Computed values

Compound  Space group  Case  Theory  Remark  Result  measured
TaV2C2  Cmc21  -  SevenNet-l3i5 (machine-learned potential)  -  frequency of the lowest Γ-point optical mode (negative values denote imaginary frequencies) 87.25 cm⁻¹  -
VWS3Se  P3m1  -  HISS  -  net spin moment 0.17 μB per atom  -
stannite Cu2CdSiTe4  I-42m  -1.2% biaxial strain in the (110) plane  hybrid DFT (HSE06)  -  (110) out-of-plane strain 0.822 %  -
AlBi3O  #221  -  mBEEF  -  theoretical bandgap energy 0.00 eV  -
stannite Cu2HgSnSe4  I-42m  -2% biaxial strain in the (001) plane  DFT (r2SCAN)  -  volume 24.4 A^3/atom  unstrained Cu2HgSnSe4 (I-42m): volume = 24.25 Å³/atom (diffraction)
Ca4Bi2O  I4/mmm  -  hybrid DFT (HSE06)  -  volume 26.6 A^3/atom  -
Li7Rh  #225  -  DFT (LDA)  -  electronic density of states near the Fermi level (within about 0.2 eV) 0.397 states/eV per atom  -
C13H17F2N5O2Pt  #2  -  rVV10  -  volume 9.4 A^3/atom  -
WCrPt2  Cmmm  -  DFT (r2SCAN)  not the ground state  net spin moment 0.67 μB per atom  -
ordered PbS0.25Se0.25Te0.5  #25  -  DFT (r2SCAN)  -  theoretical bandgap energy 0.68 eV  -
rhombohedral AlBiO3  #161  +2% biaxial strain in the (10-10) plane  DFT (PBEsol)  doubtful  hole conductivity effective mass (directional harmonic mean) 2.020 m_0  -
ordered Ba1.5Sr0.5VO4  #38  -  SevenNet-0 (machine-learned potential)  -  volume 15.4 A^3/atom  -
MoSe2  #12  at 2 GPa  r2SCAN+rVV10  -  volume 20.0 A^3/atom  -
GaBi2S4I  #12  -  hybrid DFT (HSE06)  -  theoretical minimum direct band gap 2.165 eV  -
Cu2MnGaSe4  I-42m  -  DFT (PBEsol)  -  heat of formation -0.35 eV/atom  -
Ag2KPCl6  #146  -  M06-HF  -  theoretical bandgap energy 9.21 eV  -